Computed values

Compound  Symmetry  System  Functional  Remark  Result  measured
Ba2CoAgN  P4/mmm  -  DFT (r2SCAN)  -  lattice constant a 5.794 Å; lattice constant c 3.530 Å  -
cubic inverse perovskite Ba₃SnN  -  -  DFT (r2SCAN)  -  lattice constant a 5.534 Å  -
NbMo2Rh  Ama2  -  DFT (r2SCAN)  -  lattice constant a 5.006 Å; lattice constant b 7.145 Å; lattice constant c 7.073 Å; density 10.18 g/cm³; mean distance to the nearest neighbour 2.571 Å; mean distance from Rh to its 12 nearest neighbours 2.808 Å  -
rhombohedral RhTeS₂  No. 166  -  DFT (r2SCAN)  -  lattice constant a 3.571 Å; lattice constant c 23.01 Å; density 5.774 g/cm³; mean distance to the nearest neighbour 2.446 Å; shortest distance between two atoms 2.376 Å  -
monoclinic OsSbTe  No. 14  Ir_Os, 1 of 16 replaced  DFT (r2SCAN)  -  lattice constant a 6.668 Å; lattice constant b 6.558 Å; lattice constant c 6.731 Å; mean distance from the doped site to its 6 nearest neighbours 2.662 Å; change in volume per atom 0.331 %  -
tetragonal CeFe₂P₂  No. 139  Y_Ce, 1 of 5 replaced  DFT (r2SCAN)  -  lattice constant a 3.793 Å; lattice constant c 10.06 Å; mean distance from the doped site to its 16 nearest neighbours 3.088 Å; change in volume per atom -1.388 %  -
tetragonal Ca₄BiTe₂I  No. 139  Sn_Bi, 1 of 4 replaced  DFT (r2SCAN)  -  lattice constant a 6.416 Å; lattice constant c 13.04 Å; mean distance from the doped site to its 6 nearest neighbours 3.171 Å; change in volume per atom -0.098 %  -
orthorhombic Ta₈Pt  No. 69  Ti_Ta (next to 8 Ta), 1 of 32 replaced  DFT (r2SCAN)  -  lattice constant a 4.663 Å; lattice constant b 9.901 Å; lattice constant c 13.69 Å; mean distance from the doped site to its 8 nearest neighbours 2.836 Å; change in volume per atom -0.148 %  -
trigonal Ga₃P₂As  No. 156  -  DFT (r2SCAN)  -  lattice constant a 3.891 Å; lattice constant c 19.27 Å  -
monoclinic TiBr₂  No. 12  -  r²SCAN+D3(BJ)  -  lattice constant a 13.63 Å; lattice constant b 3.408 Å; lattice constant c 6.157 Å; density 4.916 g/cm³; mean distance to the nearest neighbour 2.588 Å; β of the conventional cell 101.3 °  TiBr2 (CdI2 type, P-3m1): density = 4.66 g/cm³ (X-ray diffraction)
layered LiRhO₂  -  -  DFT (r2SCAN)  -  lattice constant a 3.040 Å; lattice constant c 14.09 Å  a = 3.018, c = 14.2 Å (powder)
tetragonal La₅In₂As  No. 140  Sn_As, 1 of 4 replaced  DFT (r2SCAN)  -  lattice constant a 8.813 Å; lattice constant c 12.88 Å; mean distance from the doped site to its 10 nearest neighbours 3.483 Å; change in volume per atom 1.511 %  -
trigonal CdZn₅SSe₅  No. 156  In_Zn (site 1 of 5), 1 of 15 replaced  DFT (r2SCAN)  -  lattice constant a 4.054 Å; lattice constant c 20.03 Å; mean distance from the doped site to its 4 nearest neighbours 2.737 Å; change in volume per atom 2.453 %  -
monoclinic Ge₇C₅  No. 8  -  DFT (r2SCAN)  -  lattice constant a 12.21 Å; lattice constant b 3.151 Å; lattice constant c 9.494 Å  -
monoclinic Ta₂VO₆  No. 12  S_O (next to 1 Ta), 1 of 24 replaced  hybrid DFT (HSE06)  -  lattice constant a 9.911 Å; lattice constant b 3.764 Å; lattice constant c 6.831 Å; mean distance from the doped site to its nearest neighbour 2.271 Å; change in volume per atom 1.748 %  -
tetragonal Mn₂AlZn  No. 123  -  DFT (r2SCAN)  doubtful: the k-mesh, or the interpolation on it, may be too coarse  lattice constant a 2.721 Å  -
tetragonal Sn₄S₅  No. 87  -  DFT (r2SCAN)  -  lattice constant a 8.886 Å; lattice constant c 5.581 Å  -
triclinic ordered GaAs₀.₇₅Sb₀.₂₅  No. 1  Si_Ga (site 8 of 8), 1 of 16 replaced  DFT (r2SCAN)  -  lattice constant a 4.087 Å; lattice constant b 7.113 Å; lattice constant c 13.98 Å; mean distance from the doped site to its 4 nearest neighbours 2.459 Å; change in volume per atom 0.275 %  -
KCl  -  -  DFT (r2SCAN)  -  lattice constant a 6.290 Å  a = 6.29 Å (300 K)
akimotoite (MgSiO₃)  No. 148  Cr_Mg, 1 of 8 replaced  DFT (r2SCAN)  -  lattice constant a 4.738 Å; lattice constant c 13.65 Å; mean distance from the doped site to its 6 nearest neighbours 2.126 Å; change in volume per atom 0.939 %  -
SbSeO  -  Te substituting for Sb in a sheet, 1 in 10  DFT (PBEsol)  -  lattice constant a 3.712 Å; lattice constant b 14.65 Å; height between the outermost atoms 2.201 Å; mean distance from the doped site to its 3 nearest neighbours 1.998 Å; change in area per atom 1.367 %  -
Ti3Fe2Pd  -  (110) film, about 8 Å thick (on the ordered crystal's own axes)  DFT (PBEsol)  -  lattice constant a 4.058 Å; lattice constant b 9.734 Å; mean distance to the nearest neighbour 2.463 Å; height between the outermost atoms 6.339 Å  -
ZrNiGe half-Heusler  -  -  DFT (r2SCAN)  -  lattice constant a 5.857 Å; density 7.358 g/cm³; mean distance to the nearest neighbour 2.536 Å; shortest distance between two atoms 2.536 Å  -
tetragonal CaMoO₄  No. 125  -  hybrid DFT (HSE06)  -  lattice constant a 5.622 Å; lattice constant c 4.938 Å; density 4.255 g/cm³; mean distance to the nearest neighbour 1.888 Å; mean distance from Ca to its 8 nearest neighbours 2.476 Å  CaMoO4 (scheelite, I41/a): density = 4.256 g/cm³ (298 K, X-ray diffraction)
Pb3O4  Pbam  -  DFT (r2SCAN)  -  lattice constant a 6.953 Å; lattice constant b 9.947 Å; lattice constant c 3.449 Å  -
tetragonal Ti₂MnFePt₂Al₂  No. 115  Co_Fe, 1 of 4 replaced  DFT (PBEsol)  -  lattice constant a 4.237 Å; lattice constant c 6.001 Å; mean distance from the doped site to its 8 nearest neighbours 2.600 Å; change in volume per atom 0.175 %  -
hexagonal MnFeP  -  -  DFT (r2SCAN)  -  lattice constant a 6.105 Å; lattice constant c 3.204 Å  -
In2Al5P3Sb4  R3m  -  DFT (r2SCAN)  -  lattice constant a 4.233 Å; lattice constant c 72.91 Å  -
trigonal ordered SnS₁.₆Se₀.₄  No. 164  Br_S (site 3 of 4), 1 of 24 replaced  r²SCAN+D3(BJ)  -  lattice constant a 3.706 Å; lattice constant c 30.23 Å; mean distance from the doped site to its 3 nearest neighbours 2.873 Å; change in volume per atom 1.360 %  -
tetragonal LiMgBN₂  No. 119  -  DFT (r2SCAN)  -  lattice constant a 3.770 Å; lattice constant c 8.858 Å  -
YTlSSe  P63mc  Te substituting for Se, 1 in 8  DFT (r2SCAN)  -  lattice constant a 4.101 Å; lattice constant c 15.40 Å; mean distance from the doped site to its 6 nearest neighbours 3.184 Å; change in volume per atom 1.346 %  -
orthorhombic PbBrI  No. 62  -  DFT (r2SCAN)  -  lattice constant a 8.890 Å; lattice constant b 4.477 Å; lattice constant c 10.84 Å; density 6.372 g/cm³; mean distance to the nearest neighbour 3.011 Å; shortest distance between two atoms 2.922 Å  -